| crystal | space group | system | expt. | method | result |
|---|---|---|---|---|---|
| TaW3 | P4_2/mmc | - | - | DFT-PBE | density of states within about 0.2 eV of the Fermi energy 0.666 states/eV per atom |
| cubic boron nitride | - | +0.5% biaxial strain in the (111) plane | unstrained BN (cubic, F-43m): Young's modulus 890 GPa; unstrained BN (zincblende, F-43m): shear modulus 399 GPa (single crystal, Brillouin scattering) | DFT-PBEsol | hole effective mass (harmonic mean over directions) 0.520 m_e; arithmetic mean of the Voigt and Reuss shear moduli 383.7 GPa; Hill-averaged Young's modulus 857.2 GPa; total energy per atom referenced to zero strain 0.937 meV atom⁻¹; average of the two in-plane principal stresses (tension taken as positive) 5.194 GPa |